Simulation summary

When MoTaSe2S2 [P-6m2] is calculated with LDA (remark: doubtful: the average over energy may be far from the value at the Fermi level itself, and can even change the other way), the density of states within about 0.4 eV of the Fermi level is 0.356 states/eV per atom.
We ran rev-vdW-DF2 on a Mo_Te^{0} center in MoSeTe [P6_3mc] (24 atoms/cell) and found that its theoretical widest gap near the Fermi level is 0.260 eV and its theoretical gap between filled and empty levels is 0.000 eV.
When RbSbF6 [R-3] is calculated with PBEsol, the lattice constant a is 7.684 Å and the lattice constant c is 7.740 Å. When it is measured, a = 7.67 Å (single crystal, single-crystal X-ray diffraction).
When the AgCuAl3 (11-20) surface [P3m1] (t_film = 6.3 Å) is calculated with SCAN, the work function is 4.61 eV.
We ran HSE06 on LiErO2 [I41/amd] and found that its theoretical band gap is 5.35 eV.
We ran r²SCAN on a two-dimensional (2D) nanosheet of Bi4Sb2S9 and found that its ionization potential is 6.08 eV.
When the (11-20) surface of InGaP2 [R-3m] (5.6 Å film) is calculated with LDA, the work function is 4.86 eV.
We ran PBE on the TiSiC2 (11-20) surface [P6_3mc] (t_film = 6.5 Å) and found that its mean distance to the nearest neighbour is 1.875 Å, its distance between the film's outermost nuclei is 5.074 Å and its shortest distance between two atoms is 1.805 Å.